Simulation summary

VGe2 (P6222, no. 180), under biaxial strain of +1% in the (0001) plane
functional: MACE-MPA-0 (machine-learned potential)
atomic volume: 15 Å^3/atom

La8As4Sb3P (I4/mmm, no. 139), uniaxially strained by +1.5% along [001]
functional: PBEsol
strain energy: 2.909 meV per atom
uniaxial tensile stress (negative in compression): 2.089 GPa

HfFePtSi2 (I-4m2, no. 119)
functional: PBEsol
lowest Γ-point phonon frequency excluding acoustic modes (imaginary reported as negative): 95.94 1/cm

Sn3CuAg2 (R-3c, no. 167)
functional: SevenNet-l3i5 (machine-learned potential)
ΔH_f: 0.0 eV atom⁻¹

B19 MoRh, uniaxially strained by -2.4% along [100]
functional: vdW-DF-cx
D(E) averaged from about 0.2 eV below to about 0.2 eV above E_F: 0.830 states/eV per atom
mean Fermi velocity ⟨v_F⟩: 4.758 10⁵ m/s

orthorhombic Cu2CdGeS4, under biaxial strain of +1% in the (010) plane
functional: HSE06
calculated bandgap energy: 1.7 eV
experimental value: unstrained Cu2CdGeS4 (orthorhombic wurtzite-like, Pmn21): band gap = 2.05 eV (quoted from earlier experiment)

PbGeTe6 (P4/mmm, no. 123), under biaxial strain of +1.6% in the (110) plane
functional: PBEsol
atomic volume: 31 Å^3/atom

Zr2Sn2S7Se (Cm, no. 8)
functional: MACE-MPA-0 (machine-learned potential)
B_0: 36 GPa

YAu4In (Cmmm, no. 65)
functional: LDA
D(E) averaged from about 0.2 eV below to about 0.2 eV above E_F: 0.465 states/eV per atom

Nb6MnTl (Pm-3)
functional: HSE06
ΔH_f: 0.3 eV atom⁻¹

Nb5Pt3 (P-4m2)
functional: PET-MAD-S 1.6 (machine-learned potential)
remark: without LO-TO splitting
top zone-centre optical mode: 299 1/cm

HfNbCGe (P-3m1), +1.2% biaxial strain in the (11-20) plane
functional: r2SCAN
D(E) averaged from about 0.2 eV below to about 0.2 eV above E_F: 0.367 states/eV per atom
strain energy: 4.158 meV per atom
average in-plane stress (σ_xx + σ_yy)/2 (tensile > 0): 3.703 GPa

FePt6Ni (P4/mmm, no. 123), under biaxial strain of -1% in the (001) plane
functional: SevenNet-l3i5 (machine-learned potential)
strain energy: 2.530 meV per atom
average in-plane stress (σ_xx + σ_yy)/2 (tensile > 0): -2.867 GPa

NiAg2Mn2O6 (R3, no. 146)
functional: AM05
maximum spin magnetic moment on a single atom: 2.605 μ_B

Ba2YTaO6 (P4/mmm, no. 123)
functional: optB88-vdW
calculated smallest valence-to-conduction band gap at the same k-point: 0.663 eV
experimental value: Ba2YTaO6 (Fm-3m): band gap = 4.6 eV (powder, diffuse reflectance)

Pb5SO8 (P21/c, no. 14), under biaxial strain of -1% in the (001) plane
functional: PBEsol
cell parameter a: 7.271 angstrom
b: 11.55 angstrom
lattice parameter c: 11.66 angstrom
mass density: 8.111 g/cm^3
average nearest-neighbor distance: 1.979 angstrom
shortest S–X distance (X in the first shell): 1.491 angstrom
experimental value: Pb5SO8 (P21/c): a = 7.297, b = 11.698, c = 11.498 Å (diffraction, on the paper's own axes); unstrained Pb5SO8 (P21/c): density = 8.15 g/cm³